{"formula": "Be1 Cu2 Si1 Te4", "sg": "Pc, monoclinic", "xc": "r2SCAN+rVV10", "V/N [A^3/atom]": 24.8}
{"formula": "Be2 Ru1 Ta1", "sg": "Fm-3m, cubic", "xc": "r²SCAN", "V/N [A^3/atom]": 11.8}
{"formula": "La4 Mg1 Sb5", "sg": "I4/m, tetragonal", "xc": "r²SCAN", "V/N [A^3/atom]": 34.1}
{"formula": "N3 Sc1 Ti5", "sg": "C2/m, monoclinic", "xc": "r²SCAN", "V/N [A^3/atom]": 12.8}
{"formula": "Lu12 N1 O41 P1 Zr11", "sg": "Cm, monoclinic", "xc": "r²SCAN", "V/N [A^3/atom]": 15.4}
{"formula": "ScZrBi2", "sg": "P-6m2", "xc": "r2SCAN+rVV10", "V/N [A^3/atom]": 26.8}
{"formula": "Heusler Co2TiSi", "xc": "r²SCAN", "V/N [A^3/atom]": 11.7}
{"formula": "SnWO4", "sg": "Pnma", "expt.": "SnWO4 (Pnna): volume 13.65 Å³/atom (diffraction)", "xc": "r²SCAN", "V/N [A^3/atom]": 17.9}
{"formula": "Au4 Pd3 Pt5", "sg": "P-1, triclinic", "xc": "PBEsol", "V/N [A^3/atom]": 15.5}
{"formula": "carborundum", "sg": "P42/mnm, tetragonal", "expt.": "SiC (24-layer polytype, R3m): volume 10.37 Å³/atom (diffraction)", "xc": "r²SCAN", "V/N [A^3/atom]": 10.7}
{"formula": "Bi2 Nd5 Ni1", "sg": "Pbam, orthorhombic", "xc": "r²SCAN", "V/N [A^3/atom]": 30.5}
{"formula": "Cs2 Hg3 Te4", "sg": "Ibam, orthorhombic", "xc": "r2SCAN+rVV10", "V/N [A^3/atom]": 38.1}
{"formula": "Al1 Mn1 V8", "sg": "P4/m, tetragonal", "xc": "r²SCAN", "V/N [A^3/atom]": 13.5}
{"formula": "Co1 N2 Si1", "sg": "I-42d, tetragonal", "xc": "HSE06+D3", "V/N [A^3/atom]": 10.1}
{"formula": "La2SmO3I3", "sg": "Cmme", "xc": "r²SCAN", "V/N [A^3/atom]": 27.0}
{"formula": "La3SnO2", "sg": "I4/mmm", "xc": "r2SCAN+rVV10", "V/N [A^3/atom]": 23.5}
{"formula": "Ba1 Cu4 O4", "sg": "P4/nbm, tetragonal", "xc": "r²SCAN", "V/N [A^3/atom]": 14.8}
{"formula": "Ca1 Cd1 Se2", "sg": "P3m1, trigonal", "xc": "r2SCAN+rVV10", "V/N [A^3/atom]": 27.6}
{"formula": "Bi2 O6 Te1", "sg": "Cmce, orthorhombic", "xc": "r²SCAN", "V/N [A^3/atom]": 13.4}
{"formula": "ordered Mg0.5Hg0.25Cd0.25S", "sg": "I-42m, tetragonal", "xc": "HSE06", "V/N [A^3/atom]": 24.1}
{"formula": "Ag1 H2 P1 S1", "sg": "P21/c, monoclinic", "xc": "r²SCAN", "V/N [A^3/atom]": 15.6}
{"formula": "P4 Si2 W1", "sg": "R3m, rhombohedral", "xc": "r²SCAN", "V/N [A^3/atom]": 19.1}
{"formula": "Co4 Sc1 Si2", "sg": "P42/mnm, tetragonal", "xc": "r²SCAN", "V/N [A^3/atom]": 12.6}
{"formula": "Ir1 La1 S3", "sg": "Pnma, orthorhombic", "xc": "r²SCAN", "V/N [A^3/atom]": 19.7}